DFT results

[GGA-PBEsol] L10 NiFe (P4/mmm), (110) surface, 3.5 Å film: E_vac − E_F = 4.75 eV
[rVV10] HfZrS3Te (Cm), nanosheet, thickness 1 layer: calculated band-gap energy = 0.00 eV
[optB88-vdW] La2CoNi7Zn2 (P-6m2) (remark: doubtful: it includes the strain energy of another functional's geometry): formation energy per atom = -0.31 eV atom⁻¹
[r²SCAN] Ti, (001)-oriented film, approximately 12 Å thick, with Fe on the outermost Ti sites: E_vac − E_F = 3.92 eV
[GGA-PBE] (10-10) hcp Pd surface, 14.1 Å thick: DOS near E_F (about ±0.2 eV) = 2.216 states/eV per atom
[PET-OMAD-S (machine-learned potential)] ordered Sc0.6In0.4N (Immm) (remark: without LO-TO splitting): highest phonon wavenumber at q = 0 (without LO–TO splitting) = 601 1/cm
[r²SCAN] MoSi5C6 (Cm), N_{C} defect (site 6 of 6), sublattice concentration 1/18: substitutional energy = -2.02 eV
[GGA-PBE] TaMoSSe3 (P3m1), As_{S} defect, sublattice concentration 1/4 (remark: doubtful: it includes the strain energy of another functional's geometry): substitutional energy = 1.68 eV
[HSE06@PBE] GeP (C2/m), nanosheet, thickness 1 layer: calculated band-gap energy = 2.35 eV; vs experiment: bulk GeP (C2/m): band gap = 0.9 eV
[MACE-MPA-0 (machine-learned potential)] ordered AlAs0.5Sb0.5 (P3m1), neutral As_{Sb} defect (site 3 of 3), relative to the pure elements, supercell of 48 atoms: formation energy E_f = -0.67 eV
[PET-OMat-S (machine-learned potential)] VMoN2 (P63/mmc), neutral v_{V} defect, relative to the pure elements, supercell of 32 atoms: formation energy E_f = 4.00 eV
[LDA] CdI2-type MgI2 (P-3m1), sheet, 2 layers: ionization potential (IP) = 6.44 eV